Computed values

| compound | space group | case | theory | volume [Å³ per atom] | measured |
|---|---|---|---|---|---|
| InGaAl2O6 (indium gallium aluminum oxide) | R3 | +0.8% uniaxial strain along [0001] | SevenNet-l3i5 (machine-learned potential) | 10.1 | - |
| Pb8C5Ge3 | Pm | at 10 GPa | DFT-PBEsol | 18.4 | - |
| B2 TiRu | Pm-3m | -1.6% biaxial strain in the (110) plane | DFT-PBE | 14.3 | unstrained TiRu (Pm-3m): volume 14.47 Å³/atom (diffraction) |
| SnSiC2 | R3m | - | DFT-r2SCAN | 13.7 | - |